Computed values

According to r²SCAN+D3(BJ), orthorhombic silicon diselenide (+1.5% (001) biaxial strain, out-of-plane dimension fixed) (remark: without LO-TO splitting) has a highest optical phonon frequency at Γ of 508 cm⁻¹. Measurements on unstrained SiSe2 (bulk chain structure of edge-sharing tetrahedra, Ibam) find a highest zone-centre phonon of 515 cm⁻¹ (Raman).
According to PET-OMat-S (machine-learned potential), ScBi2FeO6 (space group R3) (remark: not the ground state; without LO-TO splitting) has a highest optical phonon frequency at Γ of 632 cm⁻¹.